CaO by DFT-LDA -> V/N 13 Å³/atom; vs experiment: volume = 13.94 Å³/atom (298 K, diffraction)
ScAgSe$_{2}$ (P-3m1, no. 164), under biaxial strain of +0.75% in the (0001) plane by DFT (PBEsol) -> V/N 21 Å³/atom
CdZn (Fd-3m, no. 227) by DFT-LDA -> V/N 17 Å³/atom
3C-SiC (F-43m) by GFN1-xTB (tight binding) -> V/N 11 Å³/atom; vs experiment: volume = 10.35 Å³/atom (diffraction)
Ti$_{2}$SnC MAX phase (P6$_{3}$/mmc, no. 194) by PET-MAD-S 1.6 (machine-learned potential) -> V/N 15 Å³/atom
Al$_{2}$PAs (P-4m2, no. 115) by r2SCAN+rVV10 -> V/N 22 Å³/atom
NaNCO (R3m) by DFT (r2SCAN) -> V/N 14 Å³/atom; vs experiment: volume = 13.93 Å³/atom (diffraction)
AuAg$_{2}$In (P-6m2, no. 187) by DFT (r2SCAN) -> V/N 19 Å³/atom